Formula & Space group & Case & Method & Remark & Result & lab value \\
\hline
AlAsO$_4$ & Cmmm, #65 & temperature: 300 & r2SCAN & - & lattice thermal conductivity in its best direction at 300 K by the Boltzmann equation in r2SCAN 69.10 W/(m K); mean lattice thermal conductivity with one isotope of each element at 300 K by the Boltzmann equation in r2SCAN 49.08 W/(m K); share of the heat-carrying phonons' scattering that is by four-phonon collisions at 300 K by the Boltzmann equation in r2SCAN 3.3 %; free path beyond which half of the heat is carried at 300 K by the Boltzmann equation in r2SCAN 67.4 nm; lattice thermal conductivity along a at 300 K by the Boltzmann equation in r2SCAN 25.72 W/(m K); lattice thermal conductivity along b at 300 K by the Boltzmann equation in r2SCAN 52.12 W/(m K) & - \\
Si8BC8P & P3m1 & - & r²SCAN+rVV10 & - & lattice thermal conductivity in its best direction at 300 K by the Boltzmann equation in r2SCAN 377.58 W/(m K) & - \\
NaZnGa3As2Se2 & P3m1 & temperature: 300 & r2SCAN & - & lattice thermal conductivity in its best direction at 300 K by the Boltzmann equation in r2SCAN 5.33 W/(m K); mean lattice thermal conductivity with one isotope of each element at 300 K by the Boltzmann equation in r2SCAN 4.09 W/(m K); share of the heat-carrying phonons' scattering that is by four-phonon collisions at 300 K by the Boltzmann equation in r2SCAN 10.9 %; free path beyond which half of the heat is carried at 300 K by the Boltzmann equation in r2SCAN 20.1 nm; lattice thermal conductivity along a at 300 K by the Boltzmann equation in r2SCAN 5.33 W/(m K); lattice thermal conductivity along b at 300 K by the Boltzmann equation in r2SCAN 5.33 W/(m K) & - \\
DyCsSb$_2$Te$_5$ & Pnma, #62 & temperature: 300 & r²SCAN+rVV10 & - & lattice thermal conductivity in its best direction at 300 K by the Boltzmann equation in r2SCAN 0.95 W/(m K); mean lattice thermal conductivity with one isotope of each element at 300 K by the Boltzmann equation in r2SCAN 0.54 W/(m K); share of the heat-carrying phonons' scattering that is by four-phonon collisions at 300 K by the Boltzmann equation in r2SCAN 11.0 %; free path beyond which half of the heat is carried at 300 K by the Boltzmann equation in r2SCAN 7.6 nm; lattice thermal conductivity along a at 300 K by the Boltzmann equation in r2SCAN 0.34 W/(m K); lattice thermal conductivity along b at 300 K by the Boltzmann equation in r2SCAN 0.95 W/(m K) & - \\
SnInSbO$_6$ & P4$_2$nm, #102 & temperature: 300 & r2SCAN & - & lattice thermal conductivity in its best direction at 300 K by the Boltzmann equation in r2SCAN 32.56 W/(m K); mean lattice thermal conductivity with one isotope of each element at 300 K by the Boltzmann equation in r2SCAN 28.51 W/(m K); share of the heat-carrying phonons' scattering that is by four-phonon collisions at 300 K by the Boltzmann equation in r2SCAN 4.0 %; free path beyond which half of the heat is carried at 300 K by the Boltzmann equation in r2SCAN 78.5 nm; lattice thermal conductivity along a at 300 K by the Boltzmann equation in r2SCAN 25.74 W/(m K); lattice thermal conductivity along b at 300 K by the Boltzmann equation in r2SCAN 25.74 W/(m K) & - \\
Ga$_2$ZnSiN$_4$ & I-42m, #121 & temperature: 300, grain: 20 & r2SCAN & - & lattice thermal conductivity in its best direction at 300 K by the Boltzmann equation in r2SCAN 74.20 W/(m K); mean lattice thermal conductivity with one isotope of each element at 300 K by the Boltzmann equation in r2SCAN 80.01 W/(m K); share of the heat-carrying phonons' scattering that is by four-phonon collisions at 300 K by the Boltzmann equation in r2SCAN 3.1 %; free path beyond which half of the heat is carried at 300 K by the Boltzmann equation in r2SCAN 405.0 nm; lattice thermal conductivity along a at 300 K by the Boltzmann equation in r2SCAN 74.20 W/(m K); lattice thermal conductivity along b at 300 K by the Boltzmann equation in r2SCAN 74.20 W/(m K) & - \\
GaGe$_8$As & R3m, #160 & temperature: 300 & r2SCAN & - & lattice thermal conductivity in its best direction at 300 K by the Boltzmann equation in r2SCAN 44.77 W/(m K); mean lattice thermal conductivity with one isotope of each element at 300 K by the Boltzmann equation in r2SCAN 46.59 W/(m K); share of the heat-carrying phonons' scattering that is by four-phonon collisions at 300 K by the Boltzmann equation in r2SCAN 8.3 %; free path beyond which half of the heat is carried at 300 K by the Boltzmann equation in r2SCAN 216.4 nm; lattice thermal conductivity along a at 300 K by the Boltzmann equation in r2SCAN 44.77 W/(m K); lattice thermal conductivity along b at 300 K by the Boltzmann equation in r2SCAN 44.77 W/(m K) & - \\
ZrMg$_4$N$_4$ & P-1, #2 & - & r2SCAN & - & lattice thermal conductivity in its best direction at 300 K by the Boltzmann equation in r2SCAN 8.08 W/(m K) & - \\
Al$_2$MgSiAs$_4$ & P-42m, #111 & temperature: 300 & r2SCAN & - & lattice thermal conductivity in its best direction at 300 K by the Boltzmann equation in r2SCAN 40.30 W/(m K); mean lattice thermal conductivity with one isotope of each element at 300 K by the Boltzmann equation in r2SCAN 38.07 W/(m K); share of the heat-carrying phonons' scattering that is by four-phonon collisions at 300 K by the Boltzmann equation in r2SCAN 14.0 %; free path beyond which half of the heat is carried at 300 K by the Boltzmann equation in r2SCAN 212.7 nm; lattice thermal conductivity along a at 300 K by the Boltzmann equation in r2SCAN 36.30 W/(m K); lattice thermal conductivity along b at 300 K by the Boltzmann equation in r2SCAN 36.30 W/(m K) & - \\
V$_3$Bi$_2$K$_3$O$_{12}$ & C2/c, #15 & temperature: 300 & r2SCAN & - & lattice thermal conductivity in its best direction at 300 K by the Boltzmann equation in r2SCAN 1.26 W/(m K); mean lattice thermal conductivity with one isotope of each element at 300 K by the Boltzmann equation in r2SCAN 1.01 W/(m K); share of the heat-carrying phonons' scattering that is by four-phonon collisions at 300 K by the Boltzmann equation in r2SCAN 19.5 %; free path beyond which half of the heat is carried at 300 K by the Boltzmann equation in r2SCAN 6.6 nm; lattice thermal conductivity along a at 300 K by the Boltzmann equation in r2SCAN 0.92 W/(m K); lattice thermal conductivity along b at 300 K by the Boltzmann equation in r2SCAN 0.85 W/(m K) & - \\
Mg4VS5 & I4/m & temperature: 300, grain: 20 & r²SCAN+rVV10 & without scattering by spins & lattice thermal conductivity in its best direction at 300 K by the Boltzmann equation in r2SCAN 16.18 W/(m K); mean lattice thermal conductivity with one isotope of each element at 300 K by the Boltzmann equation in r2SCAN 15.39 W/(m K); lattice thermal conductivity along a at 300 K by the Boltzmann equation in r2SCAN 14.42 W/(m K); lattice thermal conductivity along b at 300 K by the Boltzmann equation in r2SCAN 14.42 W/(m K); lattice thermal conductivity along c at 300 K by the Boltzmann equation in r2SCAN 16.18 W/(m K) & - \\
ZrBr$_2$ & R-3m, #166 & temperature: 300 & r²SCAN+rVV10 & - & lattice thermal conductivity in its best direction at 300 K by the Boltzmann equation in r2SCAN 21.61 W/(m K); mean lattice thermal conductivity with one isotope of each element at 300 K by the Boltzmann equation in r2SCAN 15.19 W/(m K); share of the heat-carrying phonons' scattering that is by four-phonon collisions at 300 K by the Boltzmann equation in r2SCAN 5.6 %; free path beyond which half of the heat is carried at 300 K by the Boltzmann equation in r2SCAN 70.0 nm; lattice thermal conductivity along a at 300 K by the Boltzmann equation in r2SCAN 21.61 W/(m K); lattice thermal conductivity along b at 300 K by the Boltzmann equation in r2SCAN 21.61 W/(m K) & - \\
SnBe$_2$GeP$_4$ & P222$_1$, #17 & - & r2SCAN & - & lattice thermal conductivity in its best direction at 300 K by the Boltzmann equation in r2SCAN 37.57 W/(m K); rise in the lattice thermal conductivity in r2SCAN at 300 K with one isotope of each element 18.1 % & - \\
Sr4Ag2HgCd3V6O24 & C2/c & temperature: 300 & r2SCAN & - & lattice thermal conductivity in its best direction at 300 K by the Boltzmann equation in r2SCAN 1.05 W/(m K); mean lattice thermal conductivity with one isotope of each element at 300 K by the Boltzmann equation in r2SCAN 0.99 W/(m K); share of the heat-carrying phonons' scattering that is by four-phonon collisions at 300 K by the Boltzmann equation in r2SCAN 17.7 %; free path beyond which half of the heat is carried at 300 K by the Boltzmann equation in r2SCAN 2.3 nm; lattice thermal conductivity along a at 300 K by the Boltzmann equation in r2SCAN 1.05 W/(m K); lattice thermal conductivity along b at 300 K by the Boltzmann equation in r2SCAN 1.04 W/(m K) & - \\
ZnBeSe2 & P-4m2 & temperature: 300 & r2SCAN & - & lattice thermal conductivity in its best direction at 300 K by the Boltzmann equation in r2SCAN 24.49 W/(m K); mean lattice thermal conductivity with one isotope of each element at 300 K by the Boltzmann equation in r2SCAN 24.75 W/(m K); share of the heat-carrying phonons' scattering that is by four-phonon collisions at 300 K by the Boltzmann equation in r2SCAN 8.6 %; free path beyond which half of the heat is carried at 300 K by the Boltzmann equation in r2SCAN 112.5 nm; lattice thermal conductivity along a at 300 K by the Boltzmann equation in r2SCAN 24.49 W/(m K); lattice thermal conductivity along b at 300 K by the Boltzmann equation in r2SCAN 24.49 W/(m K) & - \\
SiC$_7$ & P-43m, #215 & temperature: 300, grain: 20 & r2SCAN & - & lattice thermal conductivity in its best direction at 300 K by the Boltzmann equation in r2SCAN 269.71 W/(m K); mean lattice thermal conductivity with one isotope of each element at 300 K by the Boltzmann equation in r2SCAN 289.19 W/(m K); share of the heat-carrying phonons' scattering that is by four-phonon collisions at 300 K by the Boltzmann equation in r2SCAN 1.0 %; free path beyond which half of the heat is carried at 300 K by the Boltzmann equation in r2SCAN 208.2 nm; lattice thermal conductivity along a at 300 K by the Boltzmann equation in r2SCAN 269.71 W/(m K); lattice thermal conductivity along b at 300 K by the Boltzmann equation in r2SCAN 269.71 W/(m K) & - \\
half-Heusler SnCoTa & F-43m, #216 & temperature: 300 & r²SCAN+rVV10 & - & lattice thermal conductivity in its best direction at 300 K by the Boltzmann equation in r2SCAN 24.61 W/(m K); mean lattice thermal conductivity with one isotope of each element at 300 K by the Boltzmann equation in r2SCAN 25.16 W/(m K); share of the heat-carrying phonons' scattering that is by four-phonon collisions at 300 K by the Boltzmann equation in r2SCAN 3.0 %; free path beyond which half of the heat is carried at 300 K by the Boltzmann equation in r2SCAN 56.1 nm; lattice thermal conductivity along a at 300 K by the Boltzmann equation in r2SCAN 24.61 W/(m K); lattice thermal conductivity along b at 300 K by the Boltzmann equation in r2SCAN 24.61 W/(m K) & thermal conductivity = 5.7 W/(m K) (300 K, less the electrons' part) \\
Rb2PdSnTe4 & I4/mcm & temperature: 300 & r²SCAN+rVV10 & - & lattice thermal conductivity in its best direction at 300 K by the Boltzmann equation in r2SCAN 1.43 W/(m K); mean lattice thermal conductivity with one isotope of each element at 300 K by the Boltzmann equation in r2SCAN 0.87 W/(m K); share of the heat-carrying phonons' scattering that is by four-phonon collisions at 300 K by the Boltzmann equation in r2SCAN 8.5 %; free path beyond which half of the heat is carried at 300 K by the Boltzmann equation in r2SCAN 14.2 nm; lattice thermal conductivity along a at 300 K by the Boltzmann equation in r2SCAN 0.58 W/(m K); lattice thermal conductivity along b at 300 K by the Boltzmann equation in r2SCAN 0.58 W/(m K) & - \\
CdAg$_2$P$_8$ & P2$_1$/c, #14 & temperature: 300 & r²SCAN+rVV10 & - & lattice thermal conductivity in its best direction at 300 K by the Boltzmann equation in r2SCAN 1.20 W/(m K); mean lattice thermal conductivity with one isotope of each element at 300 K by the Boltzmann equation in r2SCAN 0.94 W/(m K); share of the heat-carrying phonons' scattering that is by four-phonon collisions at 300 K by the Boltzmann equation in r2SCAN 18.4 %; free path beyond which half of the heat is carried at 300 K by the Boltzmann equation in r2SCAN 10.3 nm; lattice thermal conductivity along a at 300 K by the Boltzmann equation in r2SCAN 0.77 W/(m K); lattice thermal conductivity along b at 300 K by the Boltzmann equation in r2SCAN 0.91 W/(m K) & - \\
Sn$_5$AlNa & P1, #1 & temperature: 300 & r²SCAN+rVV10 & - & lattice thermal conductivity in its best direction at 300 K by the Boltzmann equation in r2SCAN 1.38 W/(m K); mean lattice thermal conductivity with one isotope of each element at 300 K by the Boltzmann equation in r2SCAN 1.19 W/(m K); share of the heat-carrying phonons' scattering that is by four-phonon collisions at 300 K by the Boltzmann equation in r2SCAN 20.9 %; free path beyond which half of the heat is carried at 300 K by the Boltzmann equation in r2SCAN 78.7 nm; lattice thermal conductivity along a at 300 K by the Boltzmann equation in r2SCAN 1.06 W/(m K); lattice thermal conductivity along b at 300 K by the Boltzmann equation in r2SCAN 1.32 W/(m K) & - \\
MoWSe$_2$S$_2$ & Pm, #6 & temperature: 300 & r²SCAN+rVV10 & - & lattice thermal conductivity in its best direction at 300 K by the Boltzmann equation in r2SCAN 67.76 W/(m K); mean lattice thermal conductivity with one isotope of each element at 300 K by the Boltzmann equation in r2SCAN 43.96 W/(m K); free path beyond which half of the heat is carried at 300 K by the Boltzmann equation in r2SCAN 173.1 nm; lattice thermal conductivity along a at 300 K by the Boltzmann equation in r2SCAN 51.72 W/(m K); lattice thermal conductivity along b at 300 K by the Boltzmann equation in r2SCAN 67.76 W/(m K); lattice thermal conductivity along c at 300 K by the Boltzmann equation in r2SCAN 6.59 W/(m K) & - \\
LaPbNaTe$_3$ & Imm2, #44 & temperature: 300 & r²SCAN+rVV10 & - & lattice thermal conductivity in its best direction at 300 K by the Boltzmann equation in r2SCAN 2.32 W/(m K); mean lattice thermal conductivity with one isotope of each element at 300 K by the Boltzmann equation in r2SCAN 1.48 W/(m K); share of the heat-carrying phonons' scattering that is by four-phonon collisions at 300 K by the Boltzmann equation in r2SCAN 14.5 %; free path beyond which half of the heat is carried at 300 K by the Boltzmann equation in r2SCAN 18.6 nm; lattice thermal conductivity along a at 300 K by the Boltzmann equation in r2SCAN 1.23 W/(m K); lattice thermal conductivity along b at 300 K by the Boltzmann equation in r2SCAN 2.32 W/(m K) & - \\
ScInN2 & P-6m2 & temperature: 300 & r2SCAN & - & lattice thermal conductivity in its best direction at 300 K by the Boltzmann equation in r2SCAN 37.89 W/(m K); mean lattice thermal conductivity with one isotope of each element at 300 K by the Boltzmann equation in r2SCAN 30.66 W/(m K); share of the heat-carrying phonons' scattering that is by four-phonon collisions in r2SCAN at 300 K 6 %; free path beyond which half of the heat is carried at 300 K by the Boltzmann equation in r2SCAN 130.0 nm; lattice thermal conductivity along a at 300 K by the Boltzmann equation in r2SCAN 26.97 W/(m K); lattice thermal conductivity along b at 300 K by the Boltzmann equation in r2SCAN 26.97 W/(m K) & - \\
IrSiSe & P21/c & temperature: 300, grain: 20 & r²SCAN+rVV10 & - & lattice thermal conductivity in its best direction at 300 K by the Boltzmann equation in r2SCAN 30.16 W/(m K); mean lattice thermal conductivity with one isotope of each element at 300 K by the Boltzmann equation in r2SCAN 27.79 W/(m K); share of the heat-carrying phonons' scattering that is by four-phonon collisions at 300 K by the Boltzmann equation in r2SCAN 1.7 %; free path beyond which half of the heat is carried at 300 K by the Boltzmann equation in r2SCAN 177.3 nm; lattice thermal conductivity along a at 300 K by the Boltzmann equation in r2SCAN 24.11 W/(m K); lattice thermal conductivity along b at 300 K by the Boltzmann equation in r2SCAN 30.16 W/(m K) & - \\